DFT results

* sodium tantalate in R3c: LDA heat of formation -3.0 eV per atom; vs expt.: NaTaO3 (orthorhombic perovskite, Pnma): formation enthalpy = -1378 kJ/mol (powder, 298 K, oxide melt solution calorimetry with thermochemical cycle)
* Hf4 Rh1 Zr1 in P4/mmm: PBEsol heat of formation -0.3 eV per atom
* Hf4 Se10 Ta1 in P3̄m1: optB88-vdW (remark: doubtful: it includes the strain energy of another functional's geometry) heat of formation -1.2 eV per atom
* Nb6Si3S3Te2Se in P31m: r2SCAN+D3(BJ) heat of formation -0.7 eV per atom
* La3Pd2Ag in R-3c: SevenNet-0 (machine-learned potential) heat of formation -0.6 eV per atom
* Bi1 Ga1 O3 in Pnma: LDA (remark: doubtful: it includes the strain energy of another functional's geometry) heat of formation -1.9 eV per atom
* N1 Ta3 Zn2 in P4₁32: LDA (remark: doubtful: it includes the strain energy of another functional's geometry) heat of formation -0.7 eV per atom
* Hf3 S8 Te2 Zr2 in Cm: optPBE-vdW (remark: doubtful: it includes the strain energy of another functional's geometry) heat of formation -1.6 eV per atom
* As1 Nb1 Rh1 in Pnma: r2SCAN heat of formation -0.7 eV per atom
* Au2 Nb1 V3 in Amm2: RPA@r2SCAN heat of formation -0.1 eV per atom
* As1 Ba1 Cu1 O1 Sr1 in Pm: MACE-MPA-0 (machine-learned potential) heat of formation -1.5 eV per atom
* Ag3 Ge1 Te4 in Pmn2₁: r2SCAN heat of formation -0.1 eV per atom